crystal & space group & case & observed & functional & remark & result \\
\hline
copper aluminum sulfide & P4_2/m, no. 84 & - & CuAlS2 (chalcopyrite, I-42d): density 3.47 g/cm³ & HSE06 & doubtful: the cell may not be fully relaxed & lattice parameter along the a axis 5.906 angstrom; length of lattice vector c 5.916 angstrom; volumetric mass density 2.489 g/cm^3 \\
PdAu2AgIn2 & R3m, no. 160 & - & - & r2SCAN & - & lattice parameter along the a axis 4.190 angstrom; length of lattice vector c 25.18 angstrom; volumetric mass density 10.90 g/cm^3; mean NN distance 2.763 angstrom \\
rocksalt indium(III) arsenide & Fm-3m, no. 225 & at 1 gigapascals & InAs (F-43m) at ambient pressure: density 5.66 g/cm³ (given as specific gravity) & r2SCAN & - & lattice parameter along the a axis 5.660 angstrom; volumetric mass density 6.949 g/cm^3; mean NN distance 2.830 angstrom \\
Pb7SnS6Se2 & C2/m, no. 12 & biaxial ε_∥ = -1%, (100) plane & - & HSE06 & - & lattice parameter along the a axis 14.20 angstrom; b-axis lattice constant 4.197 angstrom; length of lattice vector c 14.55 angstrom; volumetric mass density 7.459 g/cm^3; mean NN distance 2.957 angstrom; distance from selenium to the closest atom in its first coordination shell 3.031 angstrom \\
alpha-lead(IV) oxide & Pbcn, no. 60 & -2.4% uniaxial deformation along [100] & PbO2 (Pbcn): a = 4.947, b = 5.951, c = 5.497 Å (diffraction, on the paper's own axes); unstrained PbO2 (α, Pbcn): density 9.67 g/cm³ & r2SCAN & - & lattice parameter along the a axis 4.936 angstrom; b-axis lattice constant 6.031 angstrom; length of lattice vector c 5.543 angstrom; volumetric mass density 9.627 g/cm^3; mean NN distance 2.139 angstrom; distance from lead to the closest atom in its first coordination shell 2.139 angstrom \\
PdGeS2Te & C2/m, no. 12 & - & - & r2SCAN+rVV10 & - & lattice parameter along the a axis 14.73 angstrom; b-axis lattice constant 3.572 angstrom; length of lattice vector c 9.662 angstrom; volumetric mass density 5.085 g/cm^3; mean NN distance 2.329 angstrom; interaxial angle β in the conventional cell 107.7 degrees \\
C4H8N3O4P & P1, no. 1 & at 4.5 gigapascals & C4H8N3O4P (P1): a = 4.562, b = 6.474, c = 6.593 Å (single crystal, 293 K, single-crystal X-ray diffraction, on the paper's own axes) & HSE06+D3 & - & lattice parameter along the a axis 4.450 angstrom; b-axis lattice constant 5.938 angstrom; length of lattice vector c 6.266 angstrom; volumetric mass density 2.011 g/cm^3; mean NN distance 1.151 angstrom; distance from phosphorus to the closest atom in its first coordination shell 1.381 angstrom \\
potassium hexabromoplatinate & P4/mnc, no. 128 & biaxial ε_∥ = +2.25%, (001) plane & unstrained K2PtBr6 (Fm-3m): density 4.54 g/cm³ & PBEsol & - & lattice parameter along the a axis 7.208 angstrom; length of lattice vector c 10.48 angstrom; volumetric mass density 4.592 g/cm^3; mean NN distance 2.682 angstrom; distance from bromine to the closest atom in its first coordination shell 2.472 angstrom; longest center-to-vertex distance in the Br coordination polyhedron 2.475 angstrom \\
HgGaBr4 & P-1, no. 2 & biaxial ε_∥ = +1.5%, (001) plane & - & HSE06+D3 & - & lattice parameter along the a axis 6.959 angstrom; b-axis lattice constant 7.123 angstrom; length of lattice vector c 9.902 angstrom; volumetric mass density 4.716 g/cm^3; mean NN distance 2.383 angstrom; distance from bromine to the closest atom in its first coordination shell 2.310 angstrom \\
Pt5Ag3 & Amm2, no. 38 & biaxial ε_∥ = -0.5%, (001) plane & - & r2SCAN & - & lattice parameter along the a axis 2.761 angstrom; b-axis lattice constant 16.06 angstrom; length of lattice vector c 5.703 angstrom; volumetric mass density 17.06 g/cm^3; mean NN distance 2.746 angstrom; distance from silver to the closest atom in its first coordination shell 2.739 angstrom \\
VSnS2Se2 & Pm, no. 6 & - & - & rev-vdW-DF2 & - & lattice parameter along the a axis 5.764 angstrom; b-axis lattice constant 3.526 angstrom; length of lattice vector c 6.479 angstrom; volumetric mass density 4.941 g/cm^3; mean NN distance 2.449 angstrom; interaxial angle β in the conventional cell 91.19 degrees \\
TiGaF6 & R-3, no. 148 & - & - & PBEsol & doubtful & lattice parameter along the a axis 5.115 angstrom; length of lattice vector c 13.45 angstrom; mean NN distance 1.909 angstrom \\
Cu3ZnAl2 & Immm, no. 71 & - & - & PBEsol & - & lattice parameter along the a axis 4.128 angstrom; b-axis lattice constant 5.971 angstrom; length of lattice vector c 12.38 angstrom; volumetric mass density 6.746 g/cm^3; mean NN distance 2.541 angstrom; d_min(Cu–any atom) 2.538 angstrom \\
Hf6CoSe2 & P-62m & +2.4% uniaxial strain along [1-100] & - & r2SCAN & - & lattice parameter along the a axis 7.562 angstrom; length of lattice vector c 3.467 angstrom; volumetric mass density 12.65 g/cm^3; mean NN distance 2.698 angstrom; distance from cobalt to the closest atom in its first coordination shell 2.510 angstrom; longest center-to-vertex distance in the Co coordination polyhedron 2.530 angstrom \\
C6H6N2O5 & P21/c & at 2 GPa & - & HSE06+D3 & - & lattice parameter along the a axis 6.272 angstrom; b-axis lattice constant 7.963 angstrom; length of lattice vector c 14.91 angstrom; volumetric mass density 1.798 g/cm^3; mean NN distance 1.133 angstrom; distance from nitrogen to the closest atom in its first coordination shell 1.043 angstrom \\
FeTi2Ga2 & P4/mbm, no. 127 & biaxial ε_∥ = +3%, (001) plane & - & PBEsol & - & lattice parameter along the a axis 6.544 angstrom; length of lattice vector c 3.499 angstrom; volumetric mass density 6.451 g/cm^3; mean NN distance 2.517 angstrom; distance from gallium to the closest atom in its first coordination shell 2.506 angstrom; longest center-to-vertex distance in the Ga coordination polyhedron 2.662 angstrom \\
Tl2HfBr5I & I4mm & - & - & r2SCAN+rVV10 & - & lattice parameter along the a axis 7.353 angstrom; length of lattice vector c 11.04 angstrom; volumetric mass density 6.197 g/cm^3; mean NN distance 2.832 angstrom \\
C4H12CdI2N4O4 & Fdd2, no. 43 & - & a = 12.889, b = 26.361, c = 8.27 Å (crystal structure refinement, on the paper's own axes) & rVV10 & - & lattice parameter along the a axis 12.83 angstrom; b-axis lattice constant 25.72 angstrom; length of lattice vector c 8.343 angstrom; volumetric mass density 2.637 g/cm^3; mean NN distance 1.253 angstrom \\
Li2HPS4 & P1, no. 1 & -2% uniaxial deformation along [100] & - & HSE06 & doubtful: two programs disagree under PBEsol & lattice parameter along the a axis 5.278 angstrom; b-axis lattice constant 5.520 angstrom; distance from hydrogen to the closest atom in its first coordination shell 1.349 angstrom; longest center-to-vertex distance in the H coordination polyhedron 1.349 angstrom \\
CsGeTaS5 & P-1, no. 2 & - & a = 7.012, b = 7.202, c = 9.267 Å (cell quoted from ICSD entry 417875, on the paper's own axes), density 4.363 g/cm³ (triclinic, calculated from X-ray cell) & r2SCAN & - & lattice parameter along the a axis 7.086 angstrom; b-axis lattice constant 7.475 angstrom; length of lattice vector c 9.418 angstrom; volumetric mass density 4.128 g/cm^3; mean NN distance 2.417 angstrom; distance from sulfur to the closest atom in its first coordination shell 2.191 angstrom \\
Y4ZnPdAu2Al8 & Cm, no. 8 & +3% uniaxial deformation along [001] & - & r2SCAN & - & lattice parameter along the a axis 8.779 angstrom; b-axis lattice constant 13.50 angstrom; length of lattice vector c 5.747 angstrom; volumetric mass density 6.084 g/cm^3; mean NN distance 2.720 angstrom; distance from zinc to the closest atom in its first coordination shell 2.704 angstrom \\
HfCo4Ge6 & I-42m, no. 121 & +1% uniaxial deformation along [110] & - & r2SCAN & - & lattice parameter along the a axis 6.149 angstrom; length of lattice vector c 8.513 angstrom; volumetric mass density 8.772 g/cm^3; mean NN distance 2.336 angstrom; distance from hafnium to the closest atom in its first coordination shell 2.773 angstrom; longest center-to-vertex distance in the Hf coordination polyhedron 3.466 angstrom \\
ZnInAlSeTe3 & P1, no. 1 & - & - & PBEsol & - & lattice parameter along the a axis 5.886 angstrom; b-axis lattice constant 5.892 angstrom; length of lattice vector c 7.273 angstrom; volumetric mass density 5.336 g/cm^3; mean NN distance 2.555 angstrom \\
AuAgC4P4 & P2/c, no. 13 & - & - & PBEsol & - & lattice parameter along the a axis 6.166 angstrom; b-axis lattice constant 5.117 angstrom; length of lattice vector c 14.81 angstrom; volumetric mass density 3.457 g/cm^3; mean NN distance 1.712 angstrom; interaxial angle β in the conventional cell 101.4 degrees \\
α-nickel molybdate & - & biaxial ε_∥ = +0.8%, (001) plane & NiMoO4 (C2/m): a = 9.592, b = 8.755, c = 7.655 Å (powder, X-ray diffraction, on the paper's own axes) & HSE06 & - & lattice parameter along the a axis 9.675 angstrom; b-axis lattice constant 8.855 angstrom; length of lattice vector c 7.599 angstrom; volumetric mass density 4.897 g/cm^3; mean NN distance 1.820 angstrom; distance from nickel to the closest atom in its first coordination shell 2.015 angstrom \\
pyrite-type GeN2 & - & - & a = 4.67 Å & HSE06 & - & lattice parameter along the a axis 4.657 angstrom; volumetric mass density 6.621 g/cm^3; mean NN distance 1.628 angstrom; distance from germanium to the closest atom in its first coordination shell 2.001 angstrom; longest center-to-vertex distance in the Ge coordination polyhedron 2.001 angstrom \\
Pb3SnSeTe2S & Pmm2 & +0.8% biaxial strain in the (001) plane & - & HSE06 & - & lattice parameter along the a axis 4.435 angstrom; b-axis lattice constant 6.366 angstrom; length of lattice vector c 8.824 angstrom; volumetric mass density 7.375 g/cm^3; mean NN distance 3.046 angstrom; distance from selenium to the closest atom in its first coordination shell 2.944 angstrom \\
Zr3TiSe8 & R-3m & at 1 GPa & - & r2SCAN+D3(BJ) & - & lattice parameter along the a axis 7.428 angstrom; length of lattice vector c 18.52 angstrom; volumetric mass density 5.366 g/cm^3; mean NN distance 2.617 angstrom; average Se-site bond length (3 nearest neighbors) 2.649 angstrom \\
Mn3Fe2Co2 & Fmmm & +0.8% uniaxial strain along [001] & - & r2SCAN & - & lattice parameter along the a axis 2.966 angstrom; b-axis lattice constant 4.187 angstrom; length of lattice vector c 28.95 angstrom; volumetric mass density 7.287 g/cm^3; mean NN distance 2.467 angstrom; distance from cobalt to the closest atom in its first coordination shell 2.418 angstrom \\
Cd6LaSc & P4/mmm & -1.6% biaxial strain in the (001) plane & - & r2SCAN & - & lattice parameter along the a axis 4.943 angstrom; length of lattice vector c 7.447 angstrom; volumetric mass density 7.833 g/cm^3; mean NN distance 3.049 angstrom; distance from lanthanum to the closest atom in its first coordination shell 3.193 angstrom; longest center-to-vertex distance in the La coordination polyhedron 3.723 angstrom \\
Hg3ZnSe2Te2 & Pmm2 & - & - & r2SCAN & - & lattice parameter along the a axis 4.401 angstrom; b-axis lattice constant 8.887 angstrom; length of lattice vector c 6.255 angstrom; volumetric mass density 7.332 g/cm^3; mean NN distance 2.640 angstrom \\
MnAu4Mg3 & I4/mmm & - & - & PBEsol & - & lattice parameter along the a axis 4.559 angstrom; length of lattice vector c 12.90 angstrom; volumetric mass density 11.34 g/cm^3; mean NN distance 2.775 angstrom; distance from gold to the closest atom in its first coordination shell 2.767 angstrom; longest center-to-vertex distance in the Au coordination polyhedron 3.315 angstrom \\